Calculated properties

In experiments on SnCo (P6/mmm), the band gap is 0 eV (metallic, no gap). According to DFT-HSE06, monoclinic SnCo (space group P2_1/m) has a computed band gap of 0.00 eV.
At the SG4 level, RbNaMg2Sb2 (space group P4mm) shows an elastic constant C33 of 17.27 GPa, an elastic constant C44 of 7.62 GPa, a Poisson's ratio (Hill average) of 0.248, a longitudinal speed of sound in a polycrystal of 3.072 km/s, a transverse speed of sound in a polycrystal of 1.778 km/s and an elastic Debye temperature of 186.6 K.
Experiment gives Mg2SrSb2 (P-3m1) a volume of 29.96 Å³/atom (diffraction). At the PET-OMat-S (machine-learned potential) level, trigonal Mg2SrSb2 (space group P-3m1) shows a volume of 30.8 Å³/atom.
In experiments on unstrained Al4SiC4 (P63mc), the volume is 11.20 Å³/atom (298 K, diffraction). At the PET-OMat-S (machine-learned potential) level, Al4SiC4 (space group P63mc) (+2.25% uniaxial strain along [11-20]) shows a volume of 11.5 Å³/atom.
At the DFT (LDA) level, tetragonal Cs2GeF2Cl4 (space group I4/mmm) (biaxially strained by +1% in the (001) plane) shows a computed smallest direct gap of 2.979 eV.
At the MACE-MPA-0 (machine-learned potential) level, BaSrTe2 (space group R3m) shows a shear modulus (Hill average) of 18.66 GPa, a Young's modulus (Hill average) of 46.50 GPa, an elastic constant C11 of 52.27 GPa, an elastic constant C12 of 19.07 GPa, an elastic constant C13 of 17.23 GPa and an elastic constant C33 of 63.74 GPa.
At the DFT-PBEsol level, rhombohedral GaNaH (space group R-3m) shows a bulk modulus of 31 GPa.
In experiments on unstrained PbTiO3 (P4mm), the volume is 12.62 Å³/atom (298 K, diffraction). According to DFT-HSE06, tetragonal perovskite lead(II) titanate (biaxially strained by +3% in the (110) plane) has a volume of 14.2 Å³/atom.